DFT results

Sn4ZnSeTe4 (R3m); PBEsol; computed VBM–CBM gap: 0.0 eV
orthorhombic Fe2Ni3Pd3 (Pmmm), -2% biaxial strain in the (001) plane; HISS; computed VBM–CBM gap: 0.0 eV
tetragonal CuPt12Re3 (P4/mmm), +4.5% shear strain between [001] and [100]; r2SCAN+SOC; computed VBM–CBM gap: 0.0 eV
α-NiS (P63/mmc); LDA; computed VBM–CBM gap: 0.0 eV [observed: band gap = 0.15 eV (hexagonal NiAs-type, low-temperature phase, single crystal, optical reflectivity)]
orthorhombic Ag3NiO6 (Cmmm); PBEsol+SOC; computed VBM–CBM gap: 0.0 eV
Mg5La (P4/mmm); HSEsol; computed VBM–CBM gap: 0.0 eV
triclinic C3Cu2S3 (P-1), at 3 GPa; r2SCAN; computed VBM–CBM gap: 0.0 eV
hexagonal ordered ZrIrIn0.5Al0.5 (P-6m2); HSE06; computed VBM–CBM gap: 0.0 eV